formula  symmetry  case  method  remark  volume [Å3/atom]  observed
Al1 K2 O6 Ta1  Fm-3m  -4.5% uniaxial strain along [001]  SOGGA  -  12  -
H6 Mg1 Sr2  P-3m1  -  HSE06  -  12  -
Nb4GaC3  P63/mmc  -0.8% biaxial strain in the (0001) plane  PET-MAD-S 1.6 (machine-learned potential)  -  13  -
K2SrTa2O7  I4/mmm  -  MACE-MPA-0 (machine-learned potential)  -  15  volume 14.42 Å³/atom (diffraction)
Co2 Ni3  Cmmm  -  PET-OMat-S (machine-learned potential)  -  11  -
Co4 Ge1 Mg3  P4/mmm  at 10 GPa  PET-OMat-S (machine-learned potential)  -  12  -
As6 Ga7 Sb1  R3m  -  r2SCAN  -  24  -
B2 Ce2 Ni1 Rh5  I4/mmm  -  MACE-MPA-0 (machine-learned potential)  -  15  -
W2B3  Cmcm  -  MACE-MPA-0 (machine-learned potential)  -  9  -
CH3N3O2Se  P-1  -0.8% biaxial strain in the (010) plane  HSE06+D3  -  12  -
Fe4 Ir3 Ni1  I4/mmm  -  SevenNet-l3i5 (machine-learned potential)  not the ground state; doubtful: it relaxed to a cell whose proportions differ from the given one's by over 8%  13  -
GaAl5P6  P31m  -  SevenNet-l3i5 (machine-learned potential)  -  21  -
Mo2 N5 W3  Cm  -  r2SCAN  -  10  -
Mn7 Ru1  Im-3m  -  PBEsol  -  11  -
Ca2 O3 Zn1  Immm  -  MACE-MPA-0 (machine-learned potential)  -  13  -
Al3 Ti2 W1  Amm2  -2.4% uniaxial strain along [001]  PET-OMat-S (machine-learned potential)  -  16  -
LiScSe2  P3m1  -  HSE06  -  22  -
PuRh3  Pm-3m  -  HSE12s  -  16  volume 16.51 Å³/atom (diffraction)
NaTaO3 (sodium tantalum oxide)  Pnma  at 3 GPa  r2SCAN  -  12  NaTaO3 (Pnma) at ambient pressure: volume 11.74 Å³/atom (diffraction)
CaZnGe  P63/mmc  -  SevenNet-l3i5 (machine-learned potential)  -  22  -
Cu2 In2 S3 Te1  C2  at 3 GPa  PBEsol  -  22  -
TiMo3SSe7  Cm  at 2 GPa  rev-vdW-DF2  -  20  -
Bi3 Sb1 Tl4  I4/mmm  -  MS-B86bl  -  30  -
Co1 Nb4 Ni1 W2  R-3m  -1% biaxial strain in the (0001) plane  PBEsol  -  15  -
Cu3 Hf2 Pt3  Pmmm  at 4.5 GPa  r2SCAN  -  15  -
Al3 Ga2 P8 Sc3  Cmm2  -0.8% biaxial strain in the (001) plane  r2SCAN  -  22  -
C13H10N4Se5  C2  -  rVV10  -  13  -
Dy2RePt3Si4  P-4m2  -  HSE06  -  17  -
Zn5CdGeO8  Immm  -  HSE06  -  11  -
Co1 Fe1 Ni6  Pmm2  -  MEAM (force field)  -  11  -
orthorhombic perovskite potassium niobium oxide  -  at 10 GPa  AM05  -  12  KNbO3 (Amm2) at ambient pressure: volume 12.94 Å³/atom (diffraction)
Ag1 Ir2 Zn5  I4/mmm  +0.5% uniaxial strain along [100]  PBEsol  -  14  -